Computed values

| Crystal | Symmetry | Case | Theory | Remark | Result | expt. |
|---|---|---|---|---|---|---|
| NbWSe4 | P-6m2 | antimony incorporated on the selenium sublattice (Sb_Se) (next to 3 Nb), site fraction 1/16 | PBE+D3(BJ) | - | near-Fermi-level density of states (DOS, window half-width ≈ 0.4 eV) 0.382 states/eV per atom | - |
| PtNiAl3 | P3m1 | (11-20) surface plane, thickness t = 8.3 Å | PBE | - | work function 4.7 eV | - |
| Hf2S3Se | Cm | sheet, 1 layer | PBE+D3(BJ) | - | E_vac − E_CBM 5.1 eV | - |
| Sb4S3Se3 | Pmc21 | nanosheet, thickness of 2 layers | rev-vdW-DF2 | doubtful | E_vac − E_CBM 4.7 eV | - |
| zinc-blende gallium nitride | - | - | PBEsol | - | shear modulus (VRH average) 106.4 GPa; modulus of elasticity (Hill average) 268.6 GPa; C11 270.3 GPa; C12 147.1 GPa; C44 153.3 GPa; ν_H 0.262 | C11 285 GPa (4.7 K, picosecond acoustics); GaN (F-43m): Young's modulus 293 GPa (film, Berkovich nanoindentation), C12 149 GPa (film, 515 nm, 295 K, surface Brillouin scattering), C44 157.7 GPa (film, 515 nm, 295 K, surface Brillouin scattering); GaN (P63mc): shear modulus 120 GPa (isotropic average), Poisson's ratio 0.23 (biaxial strain, survey of literature data, x-ray lattice strain) |
| Sn9Si3O16 | C222 | neutral hydrogen in an interstitial position (H_i), 28-atom supercell, elemental reference states | SevenNet-l3i5 (machine-learned potential) | - | formation enthalpy 1.2 eV | - |
| CuSe2 (copper diselenide) | Pa-3 | - | PBEsol | - | average volume per atom 19 Å^3/atom | CuSe2 (Pnnm): volume 20.40 Å³/atom (diffraction) |
| Hf2Ti2N4BrCl3 | Pm | - | optB88-vdW | - | mixing enthalpy with respect to P21/m HfTiN2Cl2 and P21/m HfTiN2Br2 7.450 meV/atom | - |
| WMoS4 | Pmma | nitrogen incorporated on the sulfur sublattice (N_S) (next to 1 Mo and 2 W), site fraction 1/16 | LAK | - | calculated energy gap between occupied and unoccupied states 0.000 eV | - |
| NiCuAl2 | P4/mmm | (110) surface, 8.3 Å film | revPBE | - | near-Fermi-level density of states (DOS, window half-width ≈ 0.2 eV) 0.378 states/eV per atom | - |
| Pb7S6Se | C2/m | (100) surface, 8.6 Å film | PBEsol | - | E_vac − E_CBM 4.0 eV | - |
| K2Sn2O3 | R-3m | - | LDA | - | calculated band gap 0.8 eV | - |
| NbMo2 | P-3m1 | (10-10) surface plane, thickness t = 15.5 Å | PBEsol | - | surface energy σ 3.2 J m-2 | - |
| GeIn2Te4 | R-3m | - | r2SCAN | - | near-Fermi-level density of states (DOS, window half-width ≈ 0.2 eV) 0.185 states/eV per atom | - |
| MgFe2SnO6 | R3 | Au substituting for Mg, 1 in 4 | PBEsol | - | calculated energy gap between occupied and unoccupied states 0.000 eV | - |
| Ga5AlN3P3 | P3m1 | oxygen incorporated on the nitrogen sublattice (O_N) (next to 4 Ga), site fraction 1/12 | r2SCAN+rVV10 | doubtful | substitution energy -1.6 eV | - |
| CoCr2O4 | I41/amd | In substituting for Co, 1 in 4 | r2SCAN | - | calculated largest energy gap near the Fermi level 0.756 eV; calculated energy gap between occupied and unoccupied states 0.000 eV | undoped CoCr2O4 (Fd-3m): band gap 2.5 eV (single crystal, 10 K, optical conductivity onset from reflectivity) |
| MoS2 (molybdenum disulfide) | - | nanosheet | PBE0@PBE | - | calculated largest energy gap near the Fermi level 2.982 eV; calculated energy gap between occupied and unoccupied states 2.982 eV | - |
| HfZrN2 | P4/mmm | (110) surface plane, thickness t = 4.6 Å | LDA | - | near-Fermi-level density of states (DOS, window half-width ≈ 0.2 eV) 0.477 states/eV per atom | - |
| omega-phase titanium | - | (10-10) surface plane, thickness t = 14.5 Å | PBE | - | average nearest-neighbor distance 2.661 Å; distance between the top and bottom atomic planes of the slab 12.90 Å; shortest interatomic distance 2.582 Å | - |
| Bi2Te2Se | R3m | nanosheet, 1L | RPBE+D3 | - | cleaving energy 0.3 J m-2 | - |
| zinc-blende GaP | F-43m | - | PET-MAD-S 1.6+D3(BJ) (machine-learned potential) | - | average volume per atom 20 Å^3/atom | volume 20.24 Å³/atom (diffraction) |
| α-ZrSi | Pnma | - | SevenNet-0 (machine-learned potential) | - | average volume per atom 18 Å^3/atom | volume 17.41 Å³/atom (diffraction) |
| Ir3Al | Pm-3m | neutral antisite aluminum on the iridium sublattice (Al_Ir), 32-atom supercell, Ir-rich conditions | PBEsol | - | formation enthalpy 0.3 eV | - |